{"compound": "tetragonal CoMnSrAs₂", "space_group": "I4̄m2", "system": "Mn-site Fe, 1 out of 5", "method": "vdW-DF", "remark": "doubtful", "density of states within about 0.4 eV of the Fermi energy [states/eV per atom]": 0.678, "near-EF spin polarization [%]": -13.85, "total spin magnetic moment of the cell [μ_B]": 3.486, "largest on-site spin moment [μ_B]": 1.775}
{"compound": "GeBiSbTe4", "space_group": "P21/m", "method": "HSE06@PBE", "calculated Eg [eV]": 0.67, "expt.": "GeBiSbTe4 (trigonal, R-3m): band gap 0.2 eV"}
{"compound": "omega-titanium(0001) slab", "system": "4.7 Å thin film", "method": "DFT (PBEsol)", "E_vac − EF [eV]": 4.05, "expt.": "Ti (P63/mmc): work function 4.45 eV ((0001) face)"}
{"compound": "α-PbO2-type GeO2", "space_group": "Pbcn", "system": "(100) surface, 8.6 Å film", "method": "LAK", "remark": "doubtful: it includes the strain energy of another functional's geometry", "surface energy γ [J/m²]": 1.91}
{"compound": "orthorhombic VWS₄", "space_group": "Pmmn", "system": "two-dimensional structure, number of layers: 1", "method": "MACE-MPA-0 (machine-learned potential)", "remark": "doubtful: it includes the strain energy of another functional's geometry", "cleavage energy Ecl [J/m²]": -0.19}
{"compound": "monoclinic Ti₂HfN₃", "space_group": "P2/m", "system": "N-site S (site 4 of 4), 1 out of 12", "method": "DFT (PBEsol)", "remark": "doubtful: it includes the strain energy of another functional's geometry", "substitution energy [eV]": 2.93}
{"compound": "C (carbon)", "system": "substitutional B impurity in a sheet, 1 out of 54", "method": "DFT-LDA", "calculated gap between the highest occupied and lowest unoccupied levels [eV]": 0.000}
{"compound": "hexagonal GaInSe₂", "space_group": "P6₃mc", "system": "two-dimensional structure, 4 monolayers", "method": "PBE+D3(BJ)", "me* [mₑ]": 0.14}
{"compound": "tetragonal Rb₂ClBr(110) slab", "space_group": "P4/mmm", "system": "5.8 Å thin film", "method": "PW91", "ionization potential (IP) [eV]": 5.50}
{"compound": "hexagonal molybdenum monophosphide(112̄0) slab", "system": "9.6 Å thin film", "method": "DFT (PBE)", "density of states within about 0.2 eV of the Fermi energy [states/eV per atom]": 0.875}
{"compound": "Sr4Hf2ZrSnO12", "space_group": "P2/m", "method": "r2SCAN meta-GGA", "remark": "doubtful: it includes the strain energy of another functional's geometry", "ΔH_mix relative to Sr₂HfZrO₆ (Pmna) and Sr₂HfSnO₆ (Pmna) [meV atom⁻¹]": -5.895}
{"compound": "Mo₄Se₅STe₂", "system": "two-dimensional structure", "method": "RPBE", "remark": "doubtful", "electron affinity χ [eV]": 3.68}